rhombohedral Ta2NbWC3 (R3m), Ti at the Nb position (TiNb), substitution level 1/4 by HSE06 hybrid DFT => substitution energy -0.79 eV
monoclinic Ni3Ge2 (P2/c), Ga at the Ge position (GaGe) (6-fold site), substitution level 1/12 by GGA-PBEsol => substitution energy -0.23 eV
rhombohedral BiInMn2O6 (R3), Mg at the Mn position (MgMn) (site 1 of 2), substitution level 1/8 by r2SCAN+rVV10 => theoretical occupied-unoccupied gap 0.000 eV
Cd2Hg2STe3 (Pmm2), neutral Te vacancy (site 2 of 3), 32-atom cell, from the pure elements by GGA-PBEsol => defect formation enthalpy ΔH_f 1.70 eV
orthorhombic Ba2AuCu (Amm2) by r2SCAN meta-GGA => lattice parameter a 4.653 angstrom, b 4.619 angstrom, lattice parameter c 12.37 angstrom
rhombohedral Ti2InS (R3m), neutral O in an interstitial position (O_i), 28-atom supercell by GGA-PBEsol => electronic DOS in a window of about ±0.4 eV centered on the Fermi energy 0.648 states/eV per atom
tetragonal YTiIr2Al (I-4m2), (100) face, 4.0 Å thick film by PBEsol+DMFT => largest screened d-shell local moment in the paramagnetic phase 0.222 μ_B, largest equal-time local magnetic moment of any d shell 1.585 μ_B, quasiparticle mass enhancement 1.125
In2SeS (Pmn21), sheet, 3 layers by TASK => ionization energy 6.00 eV
monoclinic Bi2Se3 (Cm) by SevenNet-0+D3(BJ) (machine-learned potential) => bulk modulus B_0 43 GPa; vs lab value: Bi2Se3 (R-3m): bulk modulus 32.9 GPa (powder, equation-of-state fit)
rhombohedral LaAlO3 (R-3c), Ni substituting for Al, 25% Ni by vdW-DF2 => net spin magnetisation per cell 0.998 μ_B, largest atomic spin magnetic moment 0.783 μ_B
tetragonal GeS2 (I-42d), W at the Ge position (WGe), substitution level 1/10 by r2SCAN0 => theoretical occupied-unoccupied gap 2.268 eV
orthorhombic CdHg2SSe2 (Cmc2_1) by HISS => effective mass of electrons 0.08 m0
monoclinic KCaBrI2 (P2_1/m), (010) face, 6.9 Å thick film by HSE03 => ionization energy 6.56 eV
hexagonal Y6Cu6Te2Se (P-62m) by r2SCAN meta-GGA => formation energy from the elements -0.84 eV/atom
monoclinic Ga2AlNAs2 (Cm), neutral Al-site vacancy (VAl), 36-atom supercell by r2SCAN meta-GGA (remark: doubtful: the result may have an error that comes from the set-up or the analysis) => average outward relaxation of the first-neighbor shell around the defect 0.281 angstrom
Mo3IrPt2 (P2/m), (100) surface, 9.7 Å film by r2SCAN meta-GGA => work function 5.08 eV
antiperovskite Sc3InN (Pm-3m), Pb at the In position (PbIn), substitution level 1/7 by HSE06 hybrid DFT => electronic DOS in a window of about ±0.4 eV centered on the Fermi energy 0.409 states/eV per atom
trigonal RaSr2S3 (P-3m1) by GGA-PBEsol => second-order elastic constant C13 34.75 GPa, second-order elastic constant C33 81.22 GPa, second-order elastic constant C44 38.88 GPa, Poisson's ratio (Voigt–Reuss–Hill average) 0.249, polycrystalline longitudinal sound velocity 4.318 km s⁻¹, transverse elastic wave velocity in the polycrystal 2.496 km s⁻¹
orthorhombic CaCu2O3 (Pmmn), H at the O position (HO) (4-fold site), 4.17% H substitution by GGA-PBEsol => electronic DOS in a window of about ±0.4 eV centered on the Fermi energy 0.281 states/eV per atom
rhombohedral CsIF6 (R-3) by HLE16 (remark: doubtful) => effective mass of electrons 5.84 m0
trigonal WCuAl (P3_112), (0001) face, 6.4 Å thick film by r2SCAN+SOC => work function 4.57 eV
tetragonal Ca5PdAg4 (P4/mmm), (110) face, 10.2 Å thick film by GGA-PBEsol => electronic DOS in a window of about ±0.2 eV centered on the Fermi energy 0.573 states/eV per atom
BaRhPt2Ga4 (R-3m), Cu substituting for Rh, 1 in 4 by r2SCAN+SOC => electronic DOS in a window of about ±0.4 eV centered on the Fermi energy 0.360 states/eV per atom
rhombohedral Sc2GeSe4 (R3m), neutral Sc-site vacancy (VSc) (site 2 of 2), 28-atom supercell, elemental reference states by N12 (remark: doubtful: it includes the strain energy of another functional's geometry) => defect formation enthalpy ΔH_f 3.75 eV